Calculated properties

| Formula | Symmetry | Case | measured | Functional | Remark | Result |
|---|---|---|---|---|---|---|
| Zr₂CN | Pmmm | B_N defect, under +3% of biaxial strain in the (100) plane ({110} on the underlying cubic axes), 1 in 8 | - | r2SCAN meta-GGA | - | DOS within ~0.4 eV of EF 0.206 states/eV per atom |
| Zr₂NbN₃(10-10) | P-3m1 | 8.3 Å film | - | DFT (PBEsol) | - | surface energy per unit area 2.74 J/m^2 |
| MoPt₂Si₃ | Pmc2₁ | - | a = 3.484, b = 9.151, c = 5.482 Å (293 K, diffraction, on the paper's own axes) | DFT (PBEsol) | - | unit-cell parameter a 3.482 Å; b-axis length 9.149 Å; lattice parameter c 5.472 Å |
| BaCdPF(100) | P4/nmm | 8.6 Å film | - | DFT (PBEsol) | - | surface energy per unit area 0.70 J/m^2 |
| zinc-blende InP(110) | F-43m | 4.2 Å film | surface energy = 0.86 J/m² ((110) face, fracture surface energy) | DFT (PBEsol) | - | surface energy per unit area 0.57 J/m^2 |
| Ti₃Pb(0001) | P6₃/mmc | 7.1 Å film | - | r2SCAN meta-GGA | - | WF 4.18 eV |
| TiGeO₄ | Cmmm | neutral V_Ge defect, 24-atom cell | - | DFT-LDA | - | calculated largest gap near EF 1.414 eV; calculated electronic gap between occupied and empty levels 0.084 eV |
| TiCu(11-20) | P-6m2 | 4.1 Å film | - | DFT (PBEsol) | doubtful: it includes the strain energy of another functional's geometry | surface energy per unit area 1.82 J/m^2 |
| MoNi4 | I4/m | (110) surface, 4.1 Å film | - | DFT-LDA | - | DOS within ~0.2 eV of EF 1.303 states/eV per atom |
| YSc₂Ga₂N₅ | R-3m | neutral V_N defect (next to 3 Ga and 3 Sc), 30-atom cell, from the pure elements | - | DFT (PBEsol) | - | ΔEf 2.63 eV |
| Ru2Al3 | - | (001) film, about 7 Å thick | - | DFT (PBEsol) | - | unit-cell parameter a 3.073 Å; average nearest-neighbor distance 2.515 Å; geometric thickness (center to center of the outermost atoms) 5.442 Å |
| NbW₂CrP₂(110) | P4mm | 6.8 Å film | - | PBE+rVV10L | doubtful: it includes the strain energy of another functional's geometry | surface energy per unit area 2.01 J/m^2 |
| Ge₂Si₉C | P3m1 | neutral Si_Ge defect (site 2 of 2), 48-atom cell, from the pure elements | - | DFT-LDA | doubtful: it includes the strain energy of another functional's geometry | ΔEf -0.11 eV |
| CdMgO2 | P3m1 | - | - | DFT (PBE) | - | unit-cell parameter a 3.438 Å; lattice parameter c 5.683 Å |
| wurtzite AlAs | - | Si_As defect, 1 in 24 | - | DFT (PBEsol) | - | unit-cell parameter a 4.004 Å; lattice parameter c 6.585 Å; mean dopant–neighbour distance over the 4 closest atoms 2.418 Å; relative change in volume per atom 0.106 % |
| RuNiSi₄(101) | P4/mmm | 9.6 Å film | - | DFT (PBE) | - | average nearest-neighbor distance 2.350 Å; slab thickness between the outermost nuclei 7.761 Å; shortest interatomic contact 2.300 Å |
| TiMo3Te8 | Pm | sheet, 1 layer | - | PBE+D3(BJ) | doubtful | WF 4.83 eV |
| Al3GaO6 | Cm | - | - | DFT (PBE) | - | compression modulus 177 GPa |
| Mn₂BiAs(11-20) | P-6m2 | 3.8 Å film | - | DFT (PBEsol) | - | surface energy per unit area 0.70 J/m^2 |
| CdI₂ | R3m | freestanding sheet, 3 layers | - | HSE06+D3(BJ) | - | conduction band minimum below the vacuum level 3.66 eV |
| SnSi₂ | I-4m2 | Al_Sn defect, 1 in 10 | - | DFT (PBE) | doubtful: it includes the strain energy of another functional's geometry | ΔE_sub 0.20 eV |
| ordered Hf₀.₅Ti₀.₅H₂(11-20) | R-3m | 4.9 Å film | - | DFT (PBE) | - | slab thickness between the outermost nuclei 3.491 Å; shortest interatomic contact 1.811 Å |
| B2 NiAl | Pm-3m | (110) surface, 6.1 Å film | work function = 4.8 eV (single crystal, (110) face) | DFT (PBE) | - | WF 4.57 eV |
| cubic CdSe | F-43m | neutral V_Se defect, 32-atom cell, Se-rich | - | DFT (PBE) | doubtful | ΔEf 2.65 eV |